First-principles data

Calculations on CuNiCo [Cm, #8] (-1% axial strain in the [010] direction) with EAM (force field) yield a volume of 11.3 Å³ per atom.
Calculations on Ag₂FCl [P4/mmm, #123] with DFT (PBEsol) yield a volume of 17.3 Å³ per atom.
With DFT (PBEsol), we obtain for ScInGa2O6 [P-3m1] (-2% biaxial strain in the (10-10) plane) a volume of 11.1 Å³ per atom.
With DFT (r2SCAN), we obtain for cubic AlP (+2.4% axial strain in the [110] direction) a volume of 20.8 Å³ per atom.
Calculations on rock-salt HfN [Fm-3m] with DFT (PBE) yield a volume of 11.8 Å³ per atom. Experiment gives HfN (Fm-3m) a volume of 11.53 Å³/atom (diffraction).
With DFT (PBEsol), we obtain for BiPbSbTe₄ [I4̄m2, #119] (3 GPa) a volume of 32.3 Å³ per atom.
Calculations on LaYAl2O6 [I-42m] (+1.6% uniaxial strain along [100]) with DFT (PBE) yield a volume of 10.8 Å³ per atom.
Calculations on monoclinic CuF2 [P21/c] (-1.5% uniaxial strain along [001]) with MACE-MPA-0 (machine-learned potential) (remark: not the ground state) yield a volume of 12.3 Å³ per atom. When unstrained CuF2 (P21/c) is measured, the volume is 11.57 Å³/atom (diffraction).
With DFT (PBE), we obtain for SnNi₂Ag [Pmm2, #25] a volume of 15.3 Å³ per atom.
Calculations on ordered PbS₀.₂₅Se₀.₂₅Te₀.₅ [C2/m, #12] with DFT (PBE) yield a volume of 31.7 Å³ per atom.
Calculations on ordered Na₀.₅Li₀.₅S [P3m1, #156] (P3m1 atomic arrangement with 75% mixed pairs) with MACE-MPA-0 (machine-learned potential) yield a volume of 19.9 Å³ per atom.
With DFT (PBEsol), we obtain for Al₃Ag₂Co [P3m1, #156] (↑↓↑↓ spin stacking of (0001) planes) a volume of 15.0 Å³ per atom.